Compound, Symmetry, System, Theory, Volume per atom [Å³/atom], experiment
Ba2Pt3HgSn4, P-4m2, -, MS-PBEl, 25, -
B2 TiPt, Pm-3m, -, EAM (force field), 17, volume 16.26 Å³/atom (diffraction)
AlGa₃TeSeS₂, P1, -, HSE06+D3, 25, -
TlPbBr3, I4/mcm, -, DFT (PBEsol), 37, -
BaLa₂Pt, R-3m, -, hybrid DFT (HSE06), 43, -
cubic Pb2ScTaO6, Fm-3m, -, DFT (r2SCAN), 14, -
MgK₂SiSe₄, I-42m, -, DFT (PBEsol), 31, -
FeCoPtNi, Pmmm, -, DFT (PBEsol), 12, -
BaRuAs, P4/nmm, -, optB88-vdW, 29, -
ZrVCu₂Ga₄, P4mm, +3% [100] uniaxial strain, PET-OMat-S (machine-learned potential), 16, -
C₆H₁₈BGaO, P2₁/c, pressurized to 0.5 GPa, PET-OMAD-S+D3(BJ) (machine-learned potential), 8, "C6H18BGaO (P21/c) at ambient pressure: volume 9.26 Å³/atom (190 K, diffraction)"
COSe, R3m, +3% biaxial strain in the (10-10) plane, r2SCAN+D3(BJ), 24, -
TaW₂Ti₄Cr₂, C2/m, -, DFT (r2SCAN), 15, -
PbHfO3, R-3, -, DFT (r2SCAN), 17, PbHfO3 (Pbam): volume 13.97 Å³/atom (diffraction)
Ta₃Co₅, Cmmm, -, DFT (r2SCAN), 13, -
AuAg₈, I4/mmm, -, GFN1-xTB (tight binding), 19, -
ScInS₂, P6₃/mmc, -, DFT (r2SCAN), 23, -
CuAu-type NiPt, -, (100) in-plane biaxial strain of +1.2%, EAM (force field), 13, -
Ti2V2C3, C2/m, -1.5% biaxial strain in the (001) plane, DFT (PBEsol), 10, -
CaSnS3, Pm-3m, at 12 GPa, SevenNet-0 (machine-learned potential), 22, -
Hg₆S₄SeTe, Cm, -, DFT (PBEsol), 27, -
Cs₂SrTe₂O₈, R-3m, -, MS0, 20, -
Ca2HfTiO6, I4/m, +1.6% uniaxial strain along [100], DFT (r2SCAN), 12, -
InAl₃PAs₃, Pmm2, -, hybrid DFT (HSE06), 23, -